First-principles data

Cu2ZnSiO4 (space group P-3m1)
functional: rigid-ion Morse (force field)
lowest zone-center optical phonon frequency (negative if imaginary): -167.4 1/cm

NiAs-type barium oxide (space group P63/mmc), -0.5% biaxial strain in the (0001) plane
functional: DFT-PBE
lowest zone-center optical phonon frequency (negative if imaginary): 75.90 1/cm
relative permittivity ε_r (electronic contribution, averaged over directions): 4.505
static refractive index n(0) averaged over directions: 2.122
extraordinary minus ordinary refractive index: 0.062
measured: unstrained BaO (Fm-3m): electronic permittivity 3.83, refractive index 1.98 (at 589 nm, made by fusion)

HP3-silicon disulfide, +0.75% biaxial strain in the (001) plane
functional: PET-OMat-S (machine-learned potential)
ΔE vs. the undeformed cell: 0.173 meV per atom
average in-plane normal stress (+ tensile, − compressive): 0.160 GPa

Sn2Si3Ge5 (space group I-4m2), +3% biaxial strain in the (100) plane, other dimensions held
functional: DFT-PBEsol
ΔE vs. the undeformed cell: 19.53 meV per atom
average in-plane normal stress (+ tensile, − compressive): 4.085 GPa

ScZrPd4 (space group F-43m)
functional: PET-OMat-S (machine-learned potential)
cell volume per atom: 17.5 Å³ per atom

InAl2N3 (space group P3m1), on the lattice of GaAl2N3
functional: DFT-PBEsol
calculated bandgap: 1.41 eV

FeNbP (space group F-43m)
functional: r2SCAN+rVV10
formation energy: -0.64 eV per atom

InS (space group C2/m)
functional: SevenNet-0+D3(BJ) (machine-learned potential)
remark: without LO-TO splitting
highest phonon wavenumber at q = 0 (without LO–TO splitting): 287 1/cm
measured: InS (Pnnm): highest zone-centre phonon 317.6 cm⁻¹ (single crystal, 300 K, Raman scattering)

MoVN2 (space group P-3m1)
functional: DFT (r2SCAN)
cell length a: 2.805 Å
c-axis lattice parameter: 5.468 Å
mass per unit volume: 7.795 g/cm3
average nearest-neighbor distance: 2.091 Å
shortest V–X distance (X in the first shell): 2.061 Å
maximum first-shell bond length around vanadium: 2.061 Å

TiPbY2O6 (space group R32)
functional: MACE-MPA-0+D3(BJ) (machine-learned potential)
cell volume per atom: 14.8 Å³ per atom

In2Sc5N7 (space group R-3m), +0.75% biaxial strain in the (0001) plane
functional: DFT-PBE
cell length a: 3.271 Å
c-axis lattice parameter: 54.86 Å
mass per unit volume: 5.416 g/cm3
average nearest-neighbor distance: 2.280 Å
shortest N–X distance (X in the first shell): 2.260 Å
maximum first-shell bond length around nitrogen: 2.342 Å

Ga6P2AsSb3 (space group Pmm2), on the lattice of In6P2AsSb3
functional: PET-OMAD-S (machine-learned potential)
G_H: 24.86 GPa
modulus of elasticity (Hill average): 52.08 GPa
ν_VRH: 0.048
polycrystalline longitudinal sound velocity: 3.524 km/s
aggregate shear-wave velocity V_S: 2.429 km/s
θ_D from the mean sound velocity: 252.6 K

InGa2AlSe6 (space group Cm)
functional: PBE0@PBE
calculated lowest direct bandgap: 1.747 eV

Zr2VCo3Si3 (space group Amm2)
functional: RPBE
average DOS within approximately ±0.2 eV of the Fermi level: 0.773 states/eV per atom

GaYN2 (space group P3m1)
functional: PET-MAD-S 1.6 (machine-learned potential)
formation energy: -1.03 eV per atom

rutile germanium dioxide, -1% biaxial strain in the (001) plane
functional: rigid-ion Morse (force field)
ΔE vs. the undeformed cell: 3.053 meV per atom
average in-plane normal stress (+ tensile, − compressive): -5.311 GPa

lead iodide (PbI2), 2D slab
functional: PBE0@PBE
VBM depth below vacuum: 7.29 eV

4H-SiC (space group P63mc), started as P63mc
functional: PET-OMat-S (machine-learned potential)
G_H: 185.2 GPa
modulus of elasticity (Hill average): 430.6 GPa
elastic stiffness c11: 484.9 GPa
elastic stiffness c12: 105.2 GPa
elastic stiffness c13: 49.50 GPa
elastic stiffness c33: 537.1 GPa
measured: Young's modulus 480 GPa (4H, single crystal, 298 K, p-type layer, doubly-clamped beams, resonant beam frequency), C11 502 GPa (hexagonal (4H, 6H), single crystal, one value given for both 4H and 6H), C12 95 GPa (hexagonal (4H, 6H), single crystal, one value given for both 4H and 6H), C13 52 GPa (4H, 300 K), C33 553 GPa (4H, 300 K); SiC (phase not stated): shear modulus 168 GPa (298 K)

Al4Ga2PAs5 (space group P3m1)
functional: GFN1-xTB (tight binding)
cell volume per atom: 22.3 Å³ per atom

AlGaO3 (space group R3c), -3% uniaxial strain along [0001]
functional: DFT-PBEsol
calculated bandgap: 3.72 eV
measured: AlGaO3 (alloy, R-3c): band gap 6.45 eV (film, XPS energy-loss onset)

PtZrS4 (space group P2/m), -2% biaxial strain in the (100) plane
functional: PBE+D3(BJ)
cell volume per atom: 19.2 Å³ per atom

Zn5HgS6 (space group Pm)
functional: DFT-PBEsol
formation energy: -0.69 eV per atom

SnSi2CGe2 (space group P3m1), +2% biaxial strain in the (0001) plane
functional: DFT (LDA)
cell volume per atom: 19.3 Å³ per atom

WSSe, 2D slab
functional: vdW-DF-C09
VBM depth below vacuum: 5.52 eV